| Compound | Space group | System | measured | Theory | Remark | Result |
|---|---|---|---|---|---|---|
| MgZnS2 | Pmc21 | - | - | HSE | - | volume 21.3 Å³ per atom |
| Mn2AgAl3 | P4/mmm | - | - | PET-OMat-S (machine-learned potential) | - | highest zone-centre vibration of the computed cell 344.4 cm⁻¹ |
| orthorhombic Pt2CuAl | Pmmm, No. 47 | - | - | GGA-PBEsol | - | density of states within about 0.2 eV of the Fermi level 0.241 states/eV per atom; mean Fermi velocity 8.393 10⁵ m/s; shear modulus (Hill average) 83.91 GPa; Young's modulus (Hill average) 223.4 GPa; Drude plasma energy (mean over directions) 6.276 eV; resistivity times mean free path, ρλ (mean over directions) 11.91 10⁻¹⁶ Ω m² |
| monoclinic YNbO4 | - | - | optical gap 4.4 eV (luminescence excitation spectrum) | GGA-PBEsol | doubtful: two programs disagree under PBEsol | theoretical band gap 3.55 eV |
| BaNiBiO6 | P312 | on the lattice of BaPtBiO6 | - | GGA-PBEsol | without LO-TO splitting | highest zone-center phonon 561 cm⁻¹ |
| rhombohedral Ag2SrCdCl6 | R3, No. 146 | - | - | r²SCAN | without LO-TO splitting | highest zone-center phonon 246 cm⁻¹ |
| NaCd2AlS4 | I-42m | - | - | GGA-PBEsol | without LO-TO splitting | highest zone-center phonon 438 cm⁻¹ |
| monoclinic MgCd3S2TeSe | Cm, No. 8 | - | - | GGA-PBEsol | - | hole mass (harmonic mean over directions) 0.306 m_e; shear modulus (Hill average) 15.50 GPa; Young's modulus (Hill average) 42.26 GPa; highest zone-centre vibration of the computed cell 319.9 cm⁻¹; energy of mixing from MgCd3S2Se2 and MgCd3S2Te2 in the Fmm2 structure 1.327 meV/atom; Poisson's ratio (Hill average) 0.363 |
| hexagonal ZnO | P6_3mc, No. 186 | +1% biaxial strain in the (11-20) plane | - | GGA-PBEsol | without LO-TO splitting | highest zone-center phonon 537 cm⁻¹ |
| monoclinic Sc4Mn5RuSn2 | C2/m, No. 12 | - | - | GGA-PBEsol | - | bulk modulus 125 GPa |
| orthorhombic NbReMo2Se8 | Pmm2, No. 25 | - | - | HSE06+D3(BJ) | - | volume 18.7 Å³ per atom |
| tetragonal Ca4BiTe2Br | I4/mmm, No. 139 | - | - | r²SCAN+D3(BJ) | - | volume 31.6 Å³ per atom |
| CdZn4Te4S | I-4 | - | - | HSE | - | lowest optical phonon at the zone centre (negative if imaginary) 58.50 cm⁻¹ |
| Ag2CaGeCl6 | R3 | - | - | r²SCAN | - | static dielectric constant 19.9 |
| triclinic Au10SnGe | P-1, No. 2 | - | - | HSE12 | - | density of states within about 0.4 eV of the Fermi level 0.254 states/eV per atom; energy of mixing from Au5Ge and Au5Sn in the C2/m structure -0.422 meV/atom |
| beta-YAl3 | - | - | - | PET-OMat-S (machine-learned potential) | - | volume 19.5 Å³ per atom |
| Nb4Co4Ga2BiSb | I-4 | - | - | r²SCAN | - | hole mass (harmonic mean over directions) 0.647 m_e; highest zone-centre vibration of the computed cell 292.0 cm⁻¹; energy of mixing from Nb2Co2GaSb and Nb2Co2GaBi in the I-42d structure 1.817 meV/atom |
| tetragonal KN3 | - | -3% uniaxial strain along [100] | - | evGW0@PBEsol | - | theoretical band gap 7.38 eV |
| monoclinic Mn4S3Te | Cm, No. 8 | - | - | r²SCAN | not the ground state | formation energy -0.90 eV per atom |
| triclinic Mg2Cd2Se3S | P1, No. 1 | - | - | GGA-PBEsol | - | shear modulus (Hill average) 14.95 GPa; Young's modulus (Hill average) 40.66 GPa; highest zone-centre vibration of the computed cell 340.3 cm⁻¹; energy of mixing from MgCdS2 and MgCdSe2 in the P1 structure 2.710 meV/atom; Poisson's ratio (Hill average) 0.360; longitudinal speed of sound in a polycrystal 3.933 km/s |
| monoclinic CaMgAgAu | Cm, No. 8 | - | - | GGA-PBEsol | - | density of states within about 0.4 eV of the Fermi level 0.456 states/eV per atom; highest zone-centre vibration of the computed cell 256.5 cm⁻¹; energy of mixing from CaMgAu2 and CaMgAg2 in the R-3m structure -12.83 meV/atom |
| cubic Ba3Sr | Fm-3m, No. 225 | - | - | HSE | - | volume 64.7 Å³ per atom |
| tetragonal BaMgGa2Al | I-4m2, No. 119 | - | - | optPBE-vdW | - | theoretical band gap 0.00 eV |
| cubic ScHfMo4 | F-43m, No. 216 | at 2.5 GPa | - | HISS | - | lowest optical phonon at the zone centre (negative if imaginary) 149.2 cm⁻¹ |
| BeCd2ZnSe4 | R3m | - | - | GGA-PBEsol | without LO-TO splitting | highest zone-center phonon 524 cm⁻¹ |
| tetragonal LiH2N | P-42_1m, No. 113 | - | LiH2N (I-4): volume 8.15 Å³/atom (diffraction) | r²SCAN+D3(BJ) | - | volume 7.2 Å³ per atom |
| SrAu4P2 | R-3m | - | - | r²SCAN | - | volume 20.0 Å³ per atom |
| chalcopyrite-type CuPN2 | - | +2.4% uniaxial strain along [001], other dimensions held | - | GGA-PBEsol | - | energy relative to the unstrained cell 5.697 meV/atom; uniaxial stress, positive in tension 8.306 GPa |
| TlCdPCl6 | P312 | - | - | evGW0@PBEsol | - | theoretical band gap 4.10 eV |
| monoclinic Sn2HfGeN4 | Cm, No. 8 | +3% uniaxial strain along [010] | - | r²SCAN | - | lowest optical phonon at the zone centre (negative if imaginary) 81.76 cm⁻¹; mean electronic relative permittivity 8.521; long-wavelength refractive index (mean over directions) 2.919 |
| cubic AgSn2 | Fm-3m, No. 225 | -1.6% biaxial strain in the (111) plane | - | r²SCAN+SOC | doubtful | mean Fermi velocity 10.77 10⁵ m/s; energy relative to the unstrained cell -3.384 meV/atom |
| K2ThI5Br | Cm | - | - | r²SCAN+D3(BJ) | - | mean distance from I to its 3 nearest neighbours 3.354 Å; mean distance from Br to its 3 nearest neighbours 3.141 Å |